DFT results

| Formula | Symmetry | Theory | ΔEf [eV/atom] | lab value |
|---|---|---|---|---|
| Ca3ZnFe12Ti16O48 | P1 | r2SCAN+U | -2.71 | - |
| In8ZrSi7O28 | Cm | B3LYP | -2.44 | - |
| WGa26As27 | F-43m | r2SCAN | -0.39 | - |
| Tl3Te2S4 | C2/c | r2SCAN+rVV10 | -0.23 | - |
| GdAg3Se3 | R-3 | r2SCAN | -0.85 | - |
| CdAlSbSe | R3m | HSE06+D3 | -0.46 | - |
| Ba2Sr2Au3 | I213 | r2SCAN | -0.70 | - |
| SrRhPb | Pnma | r2SCAN | -0.48 | - |
| HfZr2N4 | Pnma | r2SCANh | -1.80 | - |
| SrSi | Pnma | r2SCAN | -0.54 | SrSi (Cmcm): formation enthalpy = -103.4 kJ/mol (powder, 298 K, Knudsen effusion mass spectrometry and weight loss) |
| Al31Ge16AsTe16 | P2 | r2SCAN | -0.24 | - |
| SrPd2Zn9 | I41/amd | r2SCAN | -0.36 | - |